Task: estimate the r2SCAN+D4 result for 2H-MoTe2 (space group P6_3/mmc).
Answer: bulk modulus 37 GPa
As measured, it has a bulk modulus of 39.41 GPa (powder, synchrotron X-ray diffraction in a diamond anvil cell).

Q: What does r2SCAN give for Ho8Cr7MoO32 (holmium chromium molybdenum oxide) (space group I222)?
A: The bulk modulus is 142 GPa.

Task: estimate the r2SCAN result for Pb2PtO6 (lead platinum oxide) (space group Pnnm).
Answer: bulk modulus 105 GPa

Task: estimate the r2SCAN+U result for CaCoOS (space group P6_3mc).
Answer: bulk modulus 77 GPa

Q: What does r2SCAN give for La2H4Se (space group P-3m1)?
A: The bulk modulus is 67 GPa.

Q: What does r2SCAN give for Sc10In3Sb3 (scandium indium antimonide) (space group P-62m)?
A: The bulk modulus is 75 GPa.

Task: estimate the r2SCAN result for the Lu-Pt compound Lu3Pt4 (space group R-3).
Answer: bulk modulus 135 GPa

Q: What does r2SCAN+rVV10 give for Ge3TeSe2 (space group P3m1)?
A: The bulk modulus is 40 GPa.

Q: What does r2SCAN+rVV10 give for AuSb2 (space group Pa-3)?
A: The bulk modulus is 87 GPa.

Q: What does r2SCAN give for CaGa2Sb2O7 (space group R32)?
A: The bulk modulus is 61 GPa.

Task: estimate the r2SCAN+U result for Li12ZnFe3(HPO4)4(PO4)4 (space group P-1).
Answer: bulk modulus 79 GPa

Task: estimate the r2SCAN result for the Ti-Ga compound Ti3Ga4 (space group I4/mmm).
Answer: bulk modulus 120 GPa

Q: What does r2SCAN give for YMgCu4 (space group F-43m)?
A: The bulk modulus is 103 GPa.

Q: What does r2SCAN give for ScAsO3 (space group P2_1/m)?
A: The bulk modulus is 22 GPa.

Task: estimate the r2SCAN result for Ca12V7TcO32 (calcium vanadium technetium oxide) (space group P1).
Answer: bulk modulus 88 GPa

Q: What does r2SCAN give for Li2BaP2 (space group I4/mmm)?
A: The bulk modulus is 47 GPa.

Task: estimate the r2SCAN result for CrSiTe3 (space group R-3).
Answer: bulk modulus 22 GPa
When CrSiTe3 (R-3) is measured, the bulk modulus is 37 GPa.

Q: What does r2SCAN+rVV10 give for Ba2Si (barium silicide) (space group Pnma)?
A: The bulk modulus is 25 GPa.

Task: estimate the r2SCAN result for La4Ir6O19 (lanthanum iridium oxide) (space group I23).
Answer: bulk modulus 137 GPa

Q: What does r2SCAN+rVV10 give for the Sr-Au-Bi compound SrAu2Bi4 (space group P4_2/mnm)?
A: The bulk modulus is 59 GPa.

Task: estimate the PBEsol result for the Fe-Co-Al compound Fe3CoAl4 (space group P4/mmm).
Answer: bulk modulus 192 GPa

Task: estimate the PBEsol result for ThB2C (space group R-3m).
Answer: bulk modulus 192 GPa

Q: What does PBEsol give for the Ti-Mo-Co compound Ti4MoCo (space group Cmmm)?
A: The bulk modulus is 153 GPa.

Q: What does r2SCAN+rVV10 give for FeGa31Sb24As8 (space group Cm)?
A: The bulk modulus is 60 GPa.